First-principles data

Formula, Symmetry, Case, experimental value, Functional, Remark, Computed minimum direct band gap [eV]
ZnMgO2, No. 31, lattice fixed to that of CdZnO2, "ZnMgO2 (alloy, P63mc): band gap = 4.5 eV (film)", DFT (PBE), -, 1.384
wurtzite CuCl, No. 186, [1-100] axis strained uniaxially by +0.8%, unstrained CuCl (F-43m): band gap = 3.4 eV, r2SCANh, -, 1.861
In2AlAsSb2, Imm2, at 4.5 GPa, -, DFT (LDA), -, 0.469
TaNbO5, Pmc21, "-2.25% biaxial strain in the (001) plane, other dimensions held", -, PBE0@PBE, "doubtful: a control may not isolate what it is meant to, or may not be quite as described", 5.415